First-principles data

- aluminium hydride [#63], neutral H vacancy (site 2 of 4), 72-atom supercell: PBEsol computed max. energy gap near EF 1.393 eV, computed E_gap (HOMO-LUMO) 0.600 eV; vs measured: undoped AlH3 (R-3c): optical gap = 3.72 eV (powder, UV-vis diffuse reflectance absorption edge)
- MnIrCoGe [F-43m]: r2SCAN DOS within ~0.4 eV of EF 0.262 states/eV per atom, spin polarization near the Fermi level 76.82 %, max. atomic spin moment ms 3.545 Bohr magnetons
- ordered W₀.₈Mo₀.₂ [#87], Pb atom occupying a Mo lattice site, sublattice concentration 1/5: r2SCAN+rVV10 DOS within ~0.4 eV of EF 0.438 states/eV per atom
- titania-II: PBE0 computed max. energy gap near EF 4.928 eV, computed E_gap (HOMO-LUMO) 4.928 eV; vs measured: TiO2 (Pbcn): optical gap = 3.18 eV (nanostructure, roughly, taken as an indirect gap, at an unstated temperature, by EELS and diffuse reflectance, on a nanocrystalline powder)
- (101) Zr₅Fe₄Co surface [#123], 9.2-Å-thick slab: HSE06 DOS within ~0.2 eV of EF 0.438 states/eV per atom, spin polarization near the Fermi level 21.81 %, max. atomic spin moment ms 3.097 Bohr magnetons
- (101) CsCuF₃ surface [#127], 10.0-Å-thick slab: PBEsol (remark: doubtful) ionization potential (IP) 5.75 eV
- Y3Pt2Ni [P4/mmm]: WC DOS within ~0.4 eV of EF 0.591 states/eV per atom
- Ta3Sn [Pm-3n], Mn substituting for Sn, 1 in 8: TM (remark: doubtful: it includes the strain energy of another functional's geometry) substitution energy 0.92 eV
- Ge3Si2C [P3m1], (11-20) surface, 7.3 Å film: HSE06 electron affinity 4.55 eV
- GeSi15 [Pmm2], neutral Si vacancy (site 10 of 11), 32-atom cell, Ge-rich: PBEsol ΔEf 3.38 eV
- ilmenite-type CuVO₃ [#148], Fe atom occupying a vanadium lattice site, sublattice concentration 1/8: r2SCAN total spin moment ms of the cell 3 Bohr magnetons, max. atomic spin moment ms 3.821 Bohr magnetons
- MgPt₂Si₂ [#12], neutral antisite Pt on the Mg sublattice, 30-atom simulation cell, with respect to the elemental phases: MACE-MPA-0 (machine-learned potential) ΔEf 1.09 eV